formula, symmetry, system, method, remark, result, expt.
MgZnSe2, P3m1, -, LDA, -, harmonic average of the effective mass of holes over crystal directions 0.308 m₀; G_Hill 20.60 GPa; E_Hill 55.28 GPa; C11 88.26 GPa; C12 45.58 GPa, -
In3N2Sb, I-4m2, -, MACE-MPA-0 (machine-learned potential), -, G_Hill 9.62 GPa; E_Hill 27.54 GPa; C11 86.77 GPa; C12 55.09 GPa; C13 61.55 GPa; C33 75.82 GPa, -
hexagonal copper monoxide, P6_3mc, -, SevenNet-l3i5 (machine-learned potential), -, C44 7.48 GPa; Poisson's ratio νH in the Hill approximation 0.484, "CuO (C2/c): Poisson's ratio 0.31 (polycrystal, measured elastic data extrapolated to full density)"
monoclinic SnSi6Ge7, C2, +0.5% biaxial strain in the (100) plane, GFN1-xTB (tight binding), -, strain energy per atom 0.435 meV atom⁻¹; mean in-plane normal stress in the tension-positive convention 0.587 GPa, -
orthorhombic Sn6S5Se, Amm2, -, rev-vdW-DF2, -, maximum distance from Sn to its first-shell neighbors 2.988 Å, -
orthorhombic aluminum chloride oxide, Pmmn, -2% uniaxial strain along [100], r2SCAN+rVV10, -, wavenumber of the lowest-lying optical phonon at the Brillouin zone centre (negative if imaginary) 132.2 1/cm, -
tetragonal TaVSe5, I4mm, at 1 GPa, PBEsol, doubtful, maximum spin magnetic moment on a single atom 0.000 μ_B, -
Pb2SeSO6, Pm, -, HSE06@PBE, -, calculated electronic band gap 4.10 eV, -
half-Heusler TiNiSn, F-43m, -, rSCAN, -, B0 138 GPa, bulk modulus 124.9 GPa
rhombohedral RhCo, R-3m, -3% biaxial strain in the (11-20) plane, MACE-MPA-0 (machine-learned potential), -, cell volume per atom 12.4 A^3/atom, -
tetragonal YScSn, I4/mmm, -, PBE, -, cell volume per atom 26.7 A^3/atom, -
monoclinic bismuth(I) bromide, C2/m, on the lattice of BiI, r2SCAN0, -, calculated electronic band gap 1.91 eV, -
orthorhombic Sb3InO4Te2, Amm2, at 8 GPa, PBEsol, -, mean density of states in a window of roughly ±0.2 eV centred on EF 0.138 states/eV per atom, -
W3Mo2, C2/m, -, EAM (force field), -, cell volume per atom 15.9 A^3/atom, -
HfSnSe4, -, two-dimensional structure, HSE03, "doubtful: the step to a band edge, which was taken from another method's bands, may not hold here", calculated electronic band gap 0.00 eV, -
tetragonal Ti2WC3, I4/mmm, -, PBE, -, mean density of states in a window of roughly ±0.2 eV centred on EF 0.356 states/eV per atom, -